Calculated properties

compound  space group  system  method  remark  theoretical band gap [eV]  experimental value
calcium lanthanum iron carbide (Ca3LaFe4C4)  I4mm, no. 107  (100) biaxial strain, ε = -0.5%  optB88-vdW  -  0.00  -
α-SnS  Pnma  +1.2% biaxial strain in the (010) plane  vdW-DF-cx  doubtful: it relaxed to a cell whose proportions differ from the given one's by over 8%  0.55  unstrained SnS (herzenbergite, Pnma): band gap 1.1 eV (indirect)
In3AlP3Sb  R3m, no. 160  -  HISS+SOC  -  0.15  -
ordered Mg0.5Hg0.5S  P3m1, no. 156  uniaxial ε_[1-100] = +2.25%, ε_⊥ = 0  DD-RSH-CAM  -  1.95  -
Sc3VO4Br4  Fmm2, no. 42  -  r2SCAN+D3(BJ)-ATM  -  1.13  -
LiGaSSe  I212121, no. 24  -  optB88-vdW  -  2.54  -
B2 TiRu  Pm-3m  +2.25% shear strain between [001] and [110]  LDA  -  0.00  unstrained TiRu (B2, Pm-3m): band gap 0 eV (a metal, no gap)
cubic In5AgS8  -  -  r²SCAN  -  0.44  In5AgS8 (Fd-3m): band gap 1.8 eV (300 K)
calcium gold arsenide (Ca2AuAs)  R3m, no. 160  -  r²SCAN  -  0.39  -
Mo3Ir  Pm-3n  at 2.5 GPa  HSEsol  -  0.00  Mo3Ir (Pm-3n) at ambient pressure: band gap 0 eV (a metal, no gap)
ordered AlAs0.5Sb0.5  Pmn21, no. 31  -  GGA-PBEsol  -  0.76  -
HfSe2Br2  P-1  -  LDA  -  1.20  -
SnSi3  Pmmn  on the lattice of GeSi3  r²SCAN  -  0.28  -
ZrCo3Al2  P4/mmm  -  r²SCAN  -  0.00  -
scandium gallium indium nitride (ScGa3InN5)  Imm2, no. 44  -  r²SCAN  -  1.29  -
TiPt2Ga  P63/mmc  -  rev-vdW-DF2  -  0.00  -
TiRu2 intermetallic  Fd-3m, no. 227  at the lattice parameters of TiCo2  HSE06  -  0.00  -
scandium manganese niobium oxide (Sc2MnNbO7)  Cm, no. 8  -  AM05+U  -  2.03  -
GeC2N4  Pn-3m  on the lattice of SiC2N4  DD-r2SCANH  -  7.86  -
Ga3AlP2As2  Pmm2, no. 25  P = 1.5 GPa  HSE06  -  1.85  -
CrTiSi3C5  P3m1, no. 156  (0001) biaxial strain, ε = -1%  r2SCANh  -  0.70  -
PdGeSe4  P2/m, no. 10  -  rVV10  -  0.00  -
In4NP2As  R3m, no. 160  P = 8 GPa  HSE06  -  0.00  -
In6NP4As  P3m1, no. 156  P = 2 GPa  r2SCAN+D4  -  0.00  -
scandium indium aluminum nitride (ScIn2AlN4)  Cmmm, no. 65  -2% axial strain in the [001] direction  DD-RSH-CAM  -  2.20  -
Mg3Zn3SeTe5  P3m1, no. 156  -  B3LYP  -  1.90  -
scandium copper telluride (ScCuTe2)  P-421m, no. 113  -  evGW0@r2SCAN  -  1.08  -
silver zinc indium sulfide (AgZn3InS5)  P1, no. 1  P = 1 GPa  HSE06  -  2.49  -
CoC2N2SeS  Cm, no. 8  -  HSE06  -  2.34  -
GeSb4Se7  P-3m1, no. 164  +3% [1-100]/[0001] shear strain  HSE06  -  0.37  -
tantalum silver germanide (TaAgGe2)  P4/nmm, no. 129  -  HSE06  -  0.00  -
barium bismuth selenide (BaBiSe3)  C2/m, no. 12  -  TASK  -  1.70  BaBiSe3 (orthorhombic BaBiSe3 type, P212121): band gap 0.9 eV (powder, 300 K, diffuse reflectance)